DFT results

Within BLYP, MgCdZn3Se5 (Imm2) (remark: doubtful: it includes the strain energy of another functional's geometry) is found to have an energy of formation of -0.87 eV per atom.

A nanosheet of 3R-MoSSe (layer number N = 1) was studied in LDA, where its cleavage energy equals 0.34 J/m².

CuPt-ordered In0.5Ga0.5P was studied in MACE-MPA-0 (machine-learned potential), where its volume equals 23.4 Å³ per atom.

Within HSE06@PBE, ordered Al0.25Ga0.75N (010) (Cm) (6.4-Å-thick slab) is found to have an ionization potential of 6.76 eV.

A sheet of Ge2SSe (Pmc21) (2 layers) was studied in HSE06@PBE (remark: doubtful), where its ionization potential equals 4.80 eV. In experiments on Ge2SSe (alloy, Pnma), the ionisation energy is 5.6 eV (XPS).

Within PW91, the (010) surface of AlBN2 (Pmc21) (10.0 Å film) (remark: doubtful: it includes the strain energy of another functional's geometry) is found to have a surface energy of 2.74 J/m².

alpha-cristobalite SiO2 (001) (P4_32_12) (7.0-Å-thick slab) was studied in GGA-PBE, where its ionization potential equals 7.80 eV. Experimentally, SiO2 (amorphous) has an ionisation energy of 9.4 eV.

Within LDA, the neutral point defect N_i in pilsenite (Bi4Te3) (R-3m) (periodic cell with 28 atoms) is found to have a calculated gap between filled and empty levels of 0.000 eV.

Within GGA-PBEsol, PtPdRu2Ni2Si3 (Amm2) is found to have a volume of 12.7 Å³ per atom.

The neutral point defect Br_Cl (site 1 of 3) in Na6Cl5Br (C2/m) (36-atom cell, chemical potentials of the pure elements) was studied in PBE+D4 (remark: doubtful: it includes the strain energy of another functional's geometry), where its defect formation energy equals 0.42 eV.

Within PBEsol0, a nanosheet of BiSc3Se2Te3S (remark: doubtful: it includes the strain energy of another functional's geometry) is found to have an energy of mixing from BiSc3Se2Te4 and BiSc3Se2S4 as such sheets of -18.13 meV/atom.

Within LDA, Sb substituting for Ge in GeSi7 (R3) (1 in 4) (remark: doubtful: it includes the strain energy of another functional's geometry) is found to have a substitution energy of 0.57 eV.

vacancy-ordered double perovskite Rb2SnBr6 (111) (Fm-3m) (19.1-Å-thick slab) was studied in HSE, where its calculated band gap equals 2.47 eV.

Within r²SCAN, the (100) surface of Cu4Al3 (C2/m) (12.7 Å film) is found to have a work function of 4.44 eV.

Within GGA-PBEsol, FeB-type TiSi is found to have an energy of formation of -0.85 eV per atom. Measurements on TiSi (Pnma) find a formation enthalpy of -143 kJ/mol (mass spectrometry).

Within PBE+D3(BJ), Bi2SSe2 (R-3m) is found to have a volume of 27.1 Å³ per atom.

A slab cut parallel to the (100) plane of RbGaF4 (around 7 Å in thickness, indices relative to the ordered structure's axes, outermost F exchanged for Cl) was studied in HSE06@PBE, where its calculated band gap equals 6.83 eV.

Within LDA, a neutral Cr vacancy in NaCrSe2 (R-3m) (28-atom cell, from the pure elements) (remark: doubtful: it includes the strain energy of another functional's geometry) is found to have a defect formation energy of 2.69 eV.

Within LDA (VWN), PbGeSe2 (I4_1/amd) (remark: doubtful: it includes the strain energy of another functional's geometry) is found to have an energy of mixing from PbSe and GeSe in the I4/mmm structure of 53.29 meV/atom.

Within GGA-PBE, Tl2TiF6 (P-3m1) is found to have a density of 6.066 g/cm³, a mean distance to the nearest neighbour of 2.152 Å, a lattice constant a of 6.032 Å, a lattice constant c of 4.957 Å and a mean distance from Tl to its 12 nearest neighbours of 3.094 Å. In experiments on it, a = 5.961, c = 4.856 Å (powder X-ray diffraction).

NbWS2Se2 (Pm) was studied in r2SCAN+D3(BJ), where its energy of formation equals -0.96 eV per atom.

Within GGA-PBEsol, AuZn (R-3m) is found to have a density of states within about 0.4 eV of the Fermi level of 0.296 states/eV per atom.

Within r²SCAN, a neutral As interstitial in zinc-blende GaAs (F-43m) (32-atom cell) (remark: doubtful) is found to have a net spin moment of the cell of 0.926 μB.

MnCoPb (P6_3/mmc) was studied in PET-OMat-S (machine-learned potential), where its elastic constant C11 equals 134.6 GPa, its elastic constant C12 equals 141.8 GPa, its elastic constant C13 equals 44.29 GPa, its elastic constant C33 equals 147.5 GPa and its elastic constant C44 equals 21.06 GPa.